PtCo, (110) thin film, ≈11 Å thick, Pt → Si substitution at the outermost Pt sites / WC (remark: doubtful) / spin polarisation near the Fermi level -55.76 %
CuPt-ordered AlInP$_2$ [#160], Ge substitutional on P (next to 3 Al and 1 In), 1 in every 14 substituted / GGA-PBE (remark: doubtful: it includes the strain energy of another functional's geometry) / substitution energy 1.9 eV
FeCdMg$_6$O$_8$ [#123], neutral antisite Fe on the Mg sublattice (site 3 of 3), relative to the pure elements, supercell of 32 atoms / GGA-PBE / formation energy 3.5 eV
MoW$_2$Ta$_2$ [#8] / r2SCAN+rVV10 (remark: doubtful: it includes the strain energy of another functional's geometry) / formation energy -0.1 eV per atom
fcc Ru / r²SCAN / density of states within about 0.2 eV of the Fermi level 0.987 states/eV per atom / mean Fermi velocity 7.466 10⁵ m/s
C40 NbSi2 [P6222], (0001) surface, 6.6 Å film / r²SCAN / surface energy 2.4 J/m²
MoTaS$_4$ [#187], Te substitutional on S (next to 3 Ta), 1 in every 16 substituted / SevenNet-0 (machine-learned potential) (remark: doubtful: it includes the strain energy of another functional's geometry) / substitution energy 0.8 eV
Co2GeSi [P21], (001) surface, 13.5 Å film / LDA / work function 4.8 eV
zincblende MgSe / GGA-PBEsol / volume 26 Å³ per atom
CrSr$_3$N$_3$(0001) surface [#176], t$_{film}$ = 7.9 Å / GGA-PBEsol (remark: doubtful) / work function 2.5 eV
willemite-II Si3N4 [I-43d], neutral N vacancy, 28-atom cell / PBE+D3(BJ) / net spin moment of the cell 1 μB / largest spin moment on one atom 0.206 μB
HfGeO$_4$(001) surface [#88], t$_{film}$ = 7.9 Å / revPBE (remark: doubtful: it includes the strain energy of another functional's geometry) / surface energy 0.8 J/m²
NbMoS4 [P-6m2], neutral S-on-Nb antisite, under +3% of biaxial strain in the (0001) plane, 24-atom cell, from the pure elements / rVV10 / formation energy 4.5 eV
body-centered cubic V, Ta at a substitutional site, 1 in every 32 substituted / LDA (VWN) / density of states within about 0.4 eV of the Fermi level 1.613 states/eV per atom
Al$_2$PAs(11$\bar{2}$0) surface [#160], t$_{film}$ = 4.0 Å / GGA-PBE / ionization potential 5.8 eV
ZnCdSSe(11$\bar{2}$0) surface [#156], t$_{film}$ = 6.1 Å / HSE06@PBE / calculated band gap 2.9 eV [observed: Cd0.5Zn0.5S0.5Se0.5 (wurtzite, P63mc): band gap = 2.45 eV (film, 300 K, optical transmission)]